Simulation summary

When Sc6Zr12Nb5Mo3Co2 [P-6m2] is calculated with a learned potential, on a structure that the potential relaxed and DFT didn't, the mean atomic volume of the structure optimised with a machine-learned potential and not with DFT is 20.51 Å3/atom, the formation energy from a machine-learning potential on its own relaxed structure without DFT relaxation is -0.049 eV/atom and the MLIP energy above competing phases (MLIP-relaxed structure, no DFT relaxation) is 48 meV/atom.
We ran r2SCAN+rVV10 on GeV<sub>3</sub>OS<sub>4</sub> [P2/m] and found that its formation energy is -1.25 eV/atom.
We ran r²SCAN on ZnSiO<sub>2</sub> [P-3] and found that its formation energy is -2.23 eV/atom.
We ran r²SCAN on ScRuMoO<sub>6</sub> [Pc] and found that its maximum local magnetic moment is 0.60 Bohr magnetons, its μ_0M_s is 0.00 T and its min(E<sub>non</sub>-FM) − E<sub>FM</sub> is -1 meV per magnetic atom.
When CoPdSb<sub>2</sub> [P-3m1] is calculated with r2SCAN+rVV10, the theoretical band gap is 0.00 eV.
When Bi<sub>2</sub>TaO<sub>5</sub> [P2<sub>1</sub>/c] is calculated with r2SCAN+rVV10, the net magnetization is 0.00 μB per atom.
We ran r2SCAN+rVV10 on Fe<sub>2</sub>AuAs [Cm] (remark: the magnetic order is undecided) and found that its maximum local magnetic moment is 3.08 Bohr magnetons, its μ_0M_s is 0.87 T, its Fermi-level spin polarization magnitude is 30 % and its min(E<sub>non</sub>-FM) − E<sub>FM</sub> is 0.0 meV per magnetic atom.
We ran HSE on aluminum phosphate (AlPO<sub>4</sub>) [P2<sub>1</sub>/c] and found that its theoretical lowest direct bandgap is 7.14 eV.
We ran r²SCAN on CsCl-type magnesium oxide and found that its cell volume per atom is 9.0 Å3/atom. Measurements on MgO (Fm-3m) find a volume of 9.35 Å³/atom (300 K, diffraction).
When CFeO₄Tl [P2/c] is calculated with r2SCAN+U, the formation energy is -1.42 eV/atom.
When a (130)-oriented BaCuScS<sub>3</sub> surface [Cmcm] is calculated with r²SCAN, the surface energy per unit area is 0.46 J/m^2.
We ran r2SCAN+rVV10 on BiPtO<sub>4</sub> [P2] and found that its cell volume per atom is 12.9 Å3/atom.
We ran r²SCAN on AlRuO<sub>3</sub> [C2/m] (remark: the magnetic order is undecided) and found that its maximum local magnetic moment is 0.68 Bohr magnetons, its μ_0M_s is 0.00 T and its min(E<sub>non</sub>-FM) − E<sub>FM</sub> is -1 meV per magnetic atom.
We ran r2SCAN+rVV10 on vanadium monotelluride (VTe) [P6<sub>3</sub>/mmc] and found that its cell volume per atom is 23.0 Å3/atom.
We ran r²SCAN on CaSc2S4 [Pnma] and found that its cell volume per atom is 20.8 Å3/atom. Experiment gives it a volume of 20.63 Å³/atom (diffraction).
When LiNbO3-type nickel titanate is calculated with r2SCAN+U, the cell volume per atom is 10.1 Å3/atom. In the lab, NiTiO3 (R-3) shows a volume of 10.08 Å³/atom (diffraction).